| formula | space group | functional | volume [Å³/atom] | experiment |
|---|---|---|---|---|
| NdCI | C2/m | vdW-DF-cx | 26 | - |
| In<sub>3</sub>AlP<sub>4</sub> | I-42m, No. 121 | r²SCAN+rVV10 | 24 | - |
| CsTb2Ag3Se5 | Cmcm | r²SCAN+rVV10 | 26 | volume 26.14 Å³/atom (diffraction) |
| BaW<sub>2</sub>O<sub>6</sub> | C2/m, No. 12 | HSE06 hybrid DFT | 15 | - |
| Mg<sub>2</sub>GaSbO<sub>6</sub> | R3, No. 146 | r2SCAN meta-GGA | 10 | - |
| Ni<sub>4</sub>Ta<sub>2</sub>O<sub>9</sub> | Pbcn, No. 60 | r2SCAN meta-GGA | 11 | - |
| Mg<sub>2</sub>SeS | P-4m2, No. 115 | r²SCAN+rVV10 | 24 | - |
| SeS7 | C2/c | r²SCAN+rVV10 | 26 | - |
| NH<sub>4</sub>HCO<sub>2</sub> | Pc, No. 7 | r²SCAN+rVV10 | 8 | - |
| cubic perovskite SrCoO<sub>3</sub> | - | r2SCAN meta-GGA | 11 | volume 11.23 Å³/atom (diffraction) |
| hexagonal Laves phase WBe<sub>2</sub> | - | r2SCAN meta-GGA | 10 | - |
| half-Heusler HfNiSn | F-43m, No. 216 | r2SCAN meta-GGA | 19 | volume 18.76 Å³/atom (diffraction) |